Calculated properties

Calculations on B2Cl3I3 (space group P-6) (at 0.5 GPa) with optPBE-vdW yield a volume of 34 Å³ per atom. Calculations on barium monoselenide (BaSe) (space group P6_3/mmc) with PET-OMAD-S (machine-learned potential) yield a volume of 35 Å³ per atom. Experiment gives BaSe (Fm-3m) a volume of 35.94 Å³/atom (diffraction). Calculations on Cd2Si2PSbAs2 (space group C2) with PET-MAD-S 1.6 (machine-learned potential) yield a volume of 25 Å³ per atom. With DFT-PBEsol, we obtain for Sn5C4Ge (space group Cm) a volume of 18 Å³ per atom. Calculations on NbIrSn (space group F-43m) with rSCAN yield a volume of 20 Å³ per atom. With N12, we obtain for Al8Zr3Y (space group P3m1) a volume of 18 Å³ per atom. Calculations on HfCu2STe2 (space group C2/m) with DFT-PBEsol yield a volume of 22 Å³ per atom. With GAM, we obtain for Ru4FeMnTa2 (space group I4/mmm) a volume of 15 Å³ per atom. Calculations on Au4SnSb (space group C2/m) with DFT-PBEsol yield a volume of 21 Å³ per atom. Calculations on Zn2Be2Te3Se (space group C2) with DFT-PBEsol yield a volume of 23 Å³ per atom. With HISS, we obtain for Mn3Si (space group Pm-3m) (remark: doubtful) a volume of 17 Å³ per atom. As measured, Mn3Si (Fm-3m) has a volume of 11.71 Å³/atom (diffraction). Calculations on Ge4C (space group R3m) (+1% equibiaxial strain in (0001)) with DFT-r2SCAN yield a volume of 19 Å³ per atom. Calculations on AuAgPt2 (space group P2/m) (-1% equibiaxial strain in (001)) with DFT-r2SCAN yield a volume of 16 Å³ per atom. With MACE-MPA-0 (machine-learned potential), we obtain for GaInBa10 (space group I4/mmm) a volume of 54 Å³ per atom. With DFT-PBEsol, we obtain for In3AlN4 (space group R-3m) a volume of 11 Å³ per atom. Calculations on Rh6CuNiAl4 (space group I4/mmm) (-1.5% biaxial strain in the (100) plane) with DFT-HSE06 yield a volume of 13 Å³ per atom. Calculations on CuPd3Mn4 (space group P4/mmm) with DFT-PBEsol (remark: not the ground state) yield a volume of 14 Å³ per atom. Calculations on Nb2CuS5O (space group P1) (uniaxial [010] strain of +4.5%) with DFT-r2SCAN yield a volume of 22 Å³ per atom. With HSE12s, we obtain for MgZrZn (space group P4/nmm) a volume of 20 Å³ per atom. Calculations on Mn2YGe2 (space group I4/mmm) with HISS yield a volume of 19 Å³ per atom. Calculations on Pb5Hg2S4Se3 (space group R3m) with DFT-HSE06 yield a volume of 26 Å³ per atom. With DFT-r2SCAN, we obtain for NiCrSe2 (space group P-31m) (remark: not the ground state; doubtful) a volume of 17 Å³ per atom. With PET-OMat-S (machine-learned potential), we obtain for PdMoTa2 (space group Fm-3m) a volume of 17 Å³ per atom. Calculations on Zn2Cd3S4Te (space group R3m) with DFT-HSE06 yield a volume of 25 Å³ per atom. With WC, we obtain for AlB2-type magnesium diboride (space group P6/mmm) a volume of 10 Å³ per atom. When it is measured, the volume is 9.68 Å³/atom (diffraction). Calculations on SnIn2Pt2 (space group P-3m1) with GAM yield a volume of 22 Å³ per atom. Calculations on ZnAuCsTe2 (space group Cmme) with SevenNet-0 (machine-learned potential) yield a volume of 37 Å³ per atom. Calculations on In2TlKCl4 (space group P2/m) with DFT-r2SCAN yield a volume of 32 Å³ per atom. Calculations on AlGaIn2O6 (space group P-6m2) (at 20 gigapascals) with DFT-r2SCAN yield a volume of 10 Å³ per atom. Calculations on In3HfN4 (space group Pm-3m) (+1.6% equibiaxial strain in (110)) with TPSS yield a volume of 13 Å³ per atom. Calculations on Cu2VTiGe4 (space group P4mm) with PET-OMAD-S (machine-learned potential) yield a volume of 14 Å³ per atom. Calculations on AuNCO (space group R-3) (at 4 GPa) with r2SCAN+SOC yield a volume of 16 Å³ per atom.